{"formula": "alpha-PbO2-type titania(110) surface", "case": "outermost layer O, subsurface Ti, from the bulk band edges", "experiment": "TiO2 (P42/mnm): ionisation energy 8.2 eV ((110) face)", "xc": "DFT-HSE06", "valence band maximum below the vacuum level [eV]": 8.3}
{"formula": "β-strontium cyanamide", "case": "Ni dopant on a Sr site (Ni(Sr))", "xc": "r2SCAN with HSE06 band edges", "ZPL energy for hole capture by the -1 charge state [eV]": 2.82, "reorganisation energy λ for hole capture by a centre of charge -1 [eV]": 1.44, "avg. phonon energy (h⁺ capture at q = -1) [meV]": 53, "classical barrier height Eb for nonradiative h⁺ capture at q = -1 [eV]": 0.33, "free-to-bound emission peak (radiative hole capture, initial q = -1) [eV]": 1.39, "FWHM at room temperature of the luminescence from hole capture by a centre of charge -1 [eV]": 0.74}
{"formula": "Ag2BiO3", "sg": "Pnn2", "case": "Ag vacancy, site 4c at 0.03 0.25 0, in equilibrium with the phases into which the crystal would decompose", "xc": "r2SCAN with HSE06 band edges", "formation energy (EF = Eg/2) [eV]": 0.61}
{"formula": "CaZn2As2", "sg": "P-3m1", "case": "interstitial Zn", "xc": "r2SCAN with HSE06 band edges", "remark": "further charges may be stable", "number of unpaired electrons in the +2 charge state": 0.00, "number of unpaired electrons in the +1 charge state": 1, "number of unpaired electrons in the 0 charge state": 0.00}
{"formula": "triclinic magnesium pyrovanadate", "case": "O monovacancy (v(O)), site 2i at 0.32 0.26 0.23", "xc": "r2SCAN with HSE06 band edges", "remark": "further charges may be stable", "FWHM at room temperature of the luminescence from hole capture by a centre of charge +1 [eV]": 0.70}
{"formula": "ErMn2Si2", "sg": "I4/mmm", "case": "(101) surface, ending in Er over Mn", "xc": "DFT-r2SCAN", "work function φ [eV]": 3.1}
{"formula": "ordered NiGe0.75Si0.25", "sg": "P21/m, monoclinic", "case": "dilute As impurity", "xc": "DFT-r2SCAN", "remark": "it replaces Si; with a chemical potential of -0.53 eV for the replaced atom", "solution enthalpy referenced to the pure solute element [eV]": -0.06}
{"formula": "vysotskite (PdS)", "sg": "P42/m", "case": "P on S's site", "xc": "r2SCAN with HSE06 band edges", "number of unpaired electrons in the +1 charge state": 0.00, "number of unpaired electrons in the 0 charge state": 1, "number of unpaired electrons in the -1 charge state": 0.00}
{"formula": "Sr5Ge2N6", "sg": "C2/c, monoclinic", "case": "interstitial Ge (Ge(i))", "xc": "r2SCAN with HSE06 band edges", "remark": "further charges may be stable", "charge-state transition level (+4/+2) referenced to the VBM [eV]": 0.85, "charge-state transition level (+4/+2) under the CBM [eV]": 1.66, "charge-state transition level (+2/0) referenced to the VBM [eV]": 1.72, "charge-state transition level (+2/0) under the CBM [eV]": 0.79, "charge-state transition level (0/-1) referenced to the VBM [eV]": 1.94, "charge-state transition level (0/-1) under the CBM [eV]": 0.57}
{"formula": "ZrOS", "sg": "P213", "case": "Al on Zr's site", "xc": "r2SCAN with HSE06 band edges", "remark": "further charges may be stable", "E_ZPL (electron capture, initial charge 0) [eV]": 2.80, "Franck–Condon shift for electron capture at charge 0 [eV]": 0.77, "mean phonon energy of the q → q − 1 electron-capture transition with q = 0 [meV]": 40, "lower bound on the HR factor for electron capture at charge 0": 19.4, "classical NMP barrier (e⁻ capture, initial charge state 0) [eV]": 1.35, "free-to-bound emission peak (radiative electron capture, initial q = 0) [eV]": 2.03}
{"formula": "beta-gallia", "sg": "C2/m, monoclinic", "case": "Al–Li complex (Al(Ga)–Li(Ga))", "xc": "DFT-HSE06", "defect magnetic moment μ in the q = 0 state [Bohr magnetons]": 2, "defect magnetic moment μ in the q = -1 state [Bohr magnetons]": 1, "defect magnetic moment μ in the q = -2 state [Bohr magnetons]": 0}
{"formula": "InF", "sg": "Pbcm", "xc": "r2SCAN+rVV10", "ΔE_hull [meV per atom]": 36, "energy of cohesion [eV per atom]": 3.62, "density ρ [g/cm3]": 5.92}
{"formula": "Ca2Co12P7(11-20) surface", "sg": "P-6, hexagonal", "case": "outermost layer Co, subsurface Ca2P", "xc": "DFT-r2SCAN", "work function φ [eV]": 3.1}
{"formula": "Eu2Cu(SO4)2(TeO3)2(011) surface", "sg": "P-1, triclinic", "case": "outermost layer a half layer of O, subsurface O, a half layer of S, O, a half layer of O and Eu", "xc": "DFT-r2SCAN", "perpendicular relaxation of the outermost oxygen atoms away from the slab's central plane [angstrom]": -0.11}
{"formula": "CuZn2(AsO4)2(11-1) surface", "sg": "P-1, triclinic", "case": "outermost layer O, subsurface O and ZnO", "xc": "DFT-r2SCAN", "surface formation energy [J m⁻²]": 0.7}
{"formula": "SrRh2F11(112) surface", "sg": "I4/mcm, tetragonal", "case": "outermost layer F, subsurface 2 F, 2 F and Rh, from the bulk band edges", "xc": "DFT-r2SCAN", "EA [eV]": 7.9}
{"formula": "Cu2CdSiTe2S2(110) surface", "sg": "C2, monoclinic", "case": "outermost layer a half layer of Cd, subsurface Te, from the bulk band edges", "xc": "DFT-HSE06", "EA [eV]": 3.5}
{"formula": "Zr8C3N2", "sg": "C2/m, monoclinic", "xc": "DFT-r2SCAN", "V/N [Å3/atom]": 16}
{"formula": "SrNi2Sb2(103) surface", "sg": "I4/mmm, tetragonal", "case": "outermost layer Ni, subsurface Sb", "xc": "DFT-r2SCAN", "surface formation energy [J m⁻²]": 0.6}
{"formula": "ordered Ga0.5Al1.5O3", "sg": "R-3, rhombohedral", "case": "N dopant on an O site (N(O)), site 18f at 0.01 0.71 0.37", "xc": "r2SCAN with HSE06 band edges", "remark": "further charges may be stable", "charge-state transition level (+3/+2) referenced to the VBM [eV]": 0.89, "charge-state transition level (+3/+2) under the CBM [eV]": 6.00, "charge-state transition level (+2/0) referenced to the VBM [eV]": 1.31, "charge-state transition level (+2/0) under the CBM [eV]": 5.58, "charge-state transition level (0/-1) referenced to the VBM [eV]": 2.78, "charge-state transition level (0/-1) under the CBM [eV]": 4.10}
{"formula": "KDy(CO3)2(110) surface", "sg": "C2/c, monoclinic", "case": "outermost layer O, subsurface K", "xc": "DFT-r2SCAN", "perpendicular relaxation of the outermost oxygen atoms away from the slab's central plane [angstrom]": -0.11}
{"formula": "GexSn1−xSe (x = 0.75)", "sg": "Pnma, orthorhombic", "case": "random substitutional alloy", "xc": "r2SCAN+rVV10", "mean first-shell distance R for Ge–Se pairs [angstrom]": 2.56, "mean first-shell distance R for Sn–Se pairs [angstrom]": 2.76}
{"formula": "double perovskite Sr2CuOsO6(101) surface", "case": "outermost layer O, subsurface Sr", "xc": "DFT-r2SCAN", "work function φ [eV]": 3.8}
{"formula": "monoclinic zirconium oxide", "sg": "P21/c, monoclinic", "case": "Ge–N complex (Ge(Zr)–N(O))", "xc": "DFT-r2SCAN", "relative energy of the most stable configuration found at 3.88 Å separation (q = -1, closest pair set to zero) [eV]": 0.33, "relative energy of the most stable configuration found at 4.05 Å separation (q = -1, closest pair set to zero) [eV]": 0.47, "relative energy of the most stable configuration found at 4.27 Å separation (q = -1, closest pair set to zero) [eV]": 0.30, "relative energy of the most stable configuration found at 4.4 Å separation (q = -1, closest pair set to zero) [eV]": 0.36, "relative energy of the most stable configuration found at 4.47 Å separation (q = -1, closest pair set to zero) [eV]": 0.46, "relative energy of the most stable configuration found at 4.52 Å separation (q = -1, closest pair set to zero) [eV]": 0.28}